Calculated properties

## intermetallic IrRhZnIn [P-43m]
DFT-r2SCAN results
D_calc: 13.16 g/cc
average nearest-neighbor distance ⟨dNN⟩: 2.642 angstrom
a: 6.213 angstrom
mean interatomic distance between indium and its 8 nearest neighbouring atoms: 2.740 angstrom

## Pt10CdSbSi2 [I4/mmm]
DFT-r2SCAN results
D_calc: 16.69 g/cc
average nearest-neighbor distance ⟨dNN⟩: 2.548 angstrom
a: 5.598 angstrom
c-axis lattice parameter: 14.23 angstrom
mean interatomic distance between cadmium and its 12 nearest neighbouring atoms: 2.866 angstrom
mean interatomic distance between antimony and its 12 nearest neighbouring atoms: 2.864 angstrom

## intermetallic RuSnPb7 [P-6]
DFT-r2SCAN results
D_calc: 10.96 g/cc
average nearest-neighbor distance ⟨dNN⟩: 3.105 angstrom
a: 9.061 angstrom
c-axis lattice parameter: 3.559 angstrom
average Sn nearest-neighbor distance: 3.368 angstrom
average Pb nearest-neighbor distance: 3.105 angstrom

## calcium magnesium mercury oxide Ca2MgHg3O6 [C2/m]
DFT-PBEsol results
D_calc: 7.083 g/cc
average nearest-neighbor distance ⟨dNN⟩: 2.040 angstrom
a: 5.958 angstrom
b-axis length: 10.34 angstrom
c-axis lattice parameter: 6.414 angstrom
interaxial angle β in the conventional cell: 107.9 deg

## ordered Zr0.75Ti0.25O2 [Immm]
DFT-PBEsol results
D_calc: 5.129 g/cc
average nearest-neighbor distance ⟨dNN⟩: 2.016 angstrom
a: 6.345 angstrom
b-axis length: 6.771 angstrom
c-axis lattice parameter: 6.776 angstrom
mean interatomic distance between zirconium and its 6 nearest neighbouring atoms: 2.092 angstrom

## Cd4HgS2Se3 [Cm]
DFT-r2SCAN results
D_calc: 5.720 g/cc
average nearest-neighbor distance ⟨dNN⟩: 2.594 angstrom
a: 14.18 angstrom
b-axis length: 4.281 angstrom
c-axis lattice parameter: 10.47 angstrom
interaxial angle β in the conventional cell: 119.6 deg

## MgHg4STeSe3 [Pm]
DFT-r2SCAN results
D_calc: 6.891 g/cc
average nearest-neighbor distance ⟨dNN⟩: 2.629 angstrom
a: 7.592 angstrom
b-axis length: 4.366 angstrom
c-axis lattice parameter: 17.96 angstrom
interaxial angle β in the conventional cell: 98.18 deg

## intermetallic TaTi3V6W2 [R3m]
DFT-r2SCAN results
D_calc: 9.006 g/cc
average nearest-neighbor distance ⟨dNN⟩: 2.673 angstrom
a: 5.071 angstrom
c-axis lattice parameter: 24.78 angstrom
mean interatomic distance between tantalum and its 16 nearest neighbouring atoms: 3.005 angstrom
mean interatomic distance between titanium and its 16 nearest neighbouring atoms: 3.004 angstrom

## Cu2HgSnSe2S2 [Fmm2]
DFT-r2SCAN results
D_calc: 6.037 g/cc
average nearest-neighbor distance ⟨dNN⟩: 2.391 angstrom
a: 8.088 angstrom
b-axis length: 8.099 angstrom
c-axis lattice parameter: 11.23 angstrom
mean interatomic distance between selenium and its 4 nearest neighbouring atoms: 2.523 angstrom

## Ta3NbS8 [Immm]
DFT-r2SCAN results
D_calc: 6.104 g/cc
average nearest-neighbor distance ⟨dNN⟩: 2.416 angstrom
a: 6.718 angstrom
b-axis length: 8.493 angstrom
c-axis lattice parameter: 8.507 angstrom
mean interatomic distance between niobium and its 6 nearest neighbouring atoms: 2.460 angstrom

## lead gallium oxide PbGa2O4 [Fd-3m]
DFT-HSE06 results
D_calc: 7.657 g/cc
average nearest-neighbor distance ⟨dNN⟩: 2.083 angstrom
a: 8.931 angstrom
mean interatomic distance between gallium and its 6 nearest neighbouring atoms: 2.048 angstrom

## tantalum hafnium vanadium boride Ta8HfVB12 [C2/m]
DFT-r2SCAN results
D_calc: 12.84 g/cc
average nearest-neighbor distance ⟨dNN⟩: 2.084 angstrom
a: 6.267 angstrom
b-axis length: 6.584 angstrom
c-axis lattice parameter: 11.43 angstrom
interaxial angle β in the conventional cell: 97.88 deg

## MgHgGa2Al2S6Se2 [P1]
DFT-r2SCAN results
D_calc: 3.918 g/cc
average nearest-neighbor distance ⟨dNN⟩: 2.317 angstrom
a: 6.518 angstrom
b-axis length: 6.546 angstrom
c-axis lattice parameter: 7.888 angstrom
mean interatomic distance between mercury and its 4 nearest neighbouring atoms: 2.589 angstrom

## intermetallic FeAg6Cu2 [Fmmm]
DFT-PBEsol results
D_calc: 10.19 g/cc
average nearest-neighbor distance ⟨dNN⟩: 2.678 angstrom
a: 3.950 angstrom
b-axis length: 11.47 angstrom
c-axis lattice parameter: 11.94 angstrom
mean interatomic distance between silver and its 12 nearest neighbouring atoms: 2.795 angstrom

## bismuth antimonide Bi7Sb [R3m]
DFT-r2SCAN results
D_calc: 9.063 g/cc
average nearest-neighbor distance ⟨dNN⟩: 3.031 angstrom
a: 9.015 angstrom
c-axis lattice parameter: 12.38 angstrom
mean interatomic distance between bismuth and its 6 nearest neighbouring atoms: 3.341 angstrom
mean interatomic distance between antimony and its 6 nearest neighbouring atoms: 3.342 angstrom

## VGeO4 [I41md]
DFT-r2SCAN results
D_calc: 5.437 g/cc
average nearest-neighbor distance ⟨dNN⟩: 1.880 angstrom
a: 6.234 angstrom
c-axis lattice parameter: 5.896 angstrom
mean interatomic distance between vanadium and its 6 nearest neighbouring atoms: 1.928 angstrom

## AlGa4P2As3 [Cm]
DFT-r2SCAN results
D_calc: 4.526 g/cc
average nearest-neighbor distance ⟨dNN⟩: 2.397 angstrom
a: 20.51 angstrom
b-axis length: 3.949 angstrom
c-axis lattice parameter: 5.578 angstrom
interaxial angle β in the conventional cell: 105.8 deg

## In2AlGaSe3Te [Pm]
r2SCAN+D3(BJ) results
D_calc: 5.021 g/cc
average nearest-neighbor distance ⟨dNN⟩: 2.517 angstrom
a: 6.835 angstrom
b-axis length: 3.930 angstrom
c-axis lattice parameter: 8.809 angstrom
interaxial angle β in the conventional cell: 105.0 deg

## intermetallic V3Ni [Pm-3n]
DFT-r2SCAN results
D_calc: 7.051 g/cc
average nearest-neighbor distance ⟨dNN⟩: 2.386 angstrom
a: 4.636 angstrom
mean interatomic distance between vanadium and its 14 nearest neighbouring atoms: 2.694 angstrom
experiment: a = 4.71 Å (A15)

## Sc4CBiPb [Cmcm]
DFT-r2SCAN results
D_calc: 6.636 g/cc
average nearest-neighbor distance ⟨dNN⟩: 2.483 angstrom
a: 6.359 angstrom
b-axis length: 15.05 angstrom
c-axis lattice parameter: 6.361 angstrom
mean interatomic distance between lead and its 9 nearest neighbouring atoms: 3.149 angstrom

## mercury aluminum tin oxide HgAl2SnO6 [R-3]
DFT-r2SCAN results
D_calc: 6.172 g/cc
average nearest-neighbor distance ⟨dNN⟩: 1.960 angstrom
a: 5.098 angstrom
c-axis lattice parameter: 16.83 angstrom
mean interatomic distance between aluminum and its 3 nearest neighbouring atoms: 1.890 angstrom

## Ba3Pd3Ga2SiGe6 [Fmm2]
DFT-r2SCAN results
D_calc: 6.834 g/cc
average nearest-neighbor distance ⟨dNN⟩: 2.714 angstrom
a: 6.431 angstrom
b-axis length: 19.38 angstrom
c-axis lattice parameter: 10.41 angstrom
mean interatomic distance between silicon and its 5 nearest neighbouring atoms: 2.608 angstrom

## intermetallic Ta2Co5NiAl4 [I4/mmm]
DFT-r2SCAN results
D_calc: 9.357 g/cc
average nearest-neighbor distance ⟨dNN⟩: 2.472 angstrom
a: 3.942 angstrom
c-axis lattice parameter: 18.80 angstrom
mean interatomic distance between cobalt and its 8 nearest neighbouring atoms: 2.532 angstrom
mean interatomic distance between nickel and its 8 nearest neighbouring atoms: 2.465 angstrom

## KHfBr2Cl [Cmcm]
DFT-r2SCAN results
D_calc: 4.762 g/cc
average nearest-neighbor distance ⟨dNN⟩: 2.827 angstrom
a: 8.035 angstrom
b-axis length: 13.11 angstrom
c-axis lattice parameter: 5.466 angstrom
mean interatomic distance between chlorine and its 2 nearest neighbouring atoms: 2.604 angstrom

## antifluorite K2ReBr6 [Fm-3m]
DFT-PBEsol results
remark: not the ground state
D_calc: 4.492 g/cc
average nearest-neighbor distance ⟨dNN⟩: 2.757 angstrom
a: 10.32 angstrom
mean interatomic distance between potassium and its 12 nearest neighbouring atoms: 3.650 angstrom
experiment: density 4.4 g/cm³ (J1_1 type, X-ray density), a = 10.445 Å (diffraction)

## calcium scandium aluminum selenide Ca2ScAl2Se6 [C2]
DFT-r2SCAN results
D_calc: 4.151 g/cc
average nearest-neighbor distance ⟨dNN⟩: 2.658 angstrom
a: 6.733 angstrom
b-axis length: 11.69 angstrom
c-axis lattice parameter: 7.020 angstrom
interaxial angle β in the conventional cell: 109.0 deg

## intermetallic Zr2Cu3Al [Fmmm]
DFT-r2SCAN results
D_calc: 7.021 g/cc
average nearest-neighbor distance ⟨dNN⟩: 2.614 angstrom
mean interatomic distance between aluminum and its 3 nearest neighbouring atoms: 2.519 angstrom

## intermetallic FeMn2Co3Pt4 [Amm2]
DFT-PBEsol results
D_calc: 14.25 g/cc
average nearest-neighbor distance ⟨dNN⟩: 2.486 angstrom
a: 4.309 angstrom
b-axis length: 2.788 angstrom
c-axis lattice parameter: 21.78 angstrom
mean interatomic distance between cobalt and its 12 nearest neighbouring atoms: 2.626 angstrom

## CoNi5Cu10 [Cmmm]
DFT-r2SCAN results
D_calc: 9.224 g/cc
average nearest-neighbor distance ⟨dNN⟩: 2.472 angstrom
a: 7.105 angstrom
b-axis length: 9.973 angstrom
c-axis lattice parameter: 5.020 angstrom
mean interatomic distance between nickel and its 12 nearest neighbouring atoms: 2.501 angstrom

## scandium niobium bismuth arsenide Sc2Nb2BiAs [Cmcm]
DFT-r2SCAN results
D_calc: 7.586 g/cc
average nearest-neighbor distance ⟨dNN⟩: 2.855 angstrom
a: 5.693 angstrom
b-axis length: 15.07 angstrom
c-axis lattice parameter: 5.710 angstrom
mean interatomic distance between bismuth and its 9 nearest neighbouring atoms: 2.921 angstrom

## intermetallic Mn4PdPtNi6 [C2/m]
DFT-r2SCAN results
D_calc: 9.703 g/cc
average nearest-neighbor distance ⟨dNN⟩: 2.563 angstrom
a: 7.489 angstrom
b-axis length: 7.044 angstrom
c-axis lattice parameter: 5.969 angstrom
interaxial angle β in the conventional cell: 108.3 deg

## In5Ga3Te2Se4S2 [Pm]
HSE06+D3 results
D_calc: 5.139 g/cc
average nearest-neighbor distance ⟨dNN⟩: 2.511 angstrom
a: 6.821 angstrom
b-axis length: 3.957 angstrom
c-axis lattice parameter: 16.98 angstrom
interaxial angle β in the conventional cell: 91.24 deg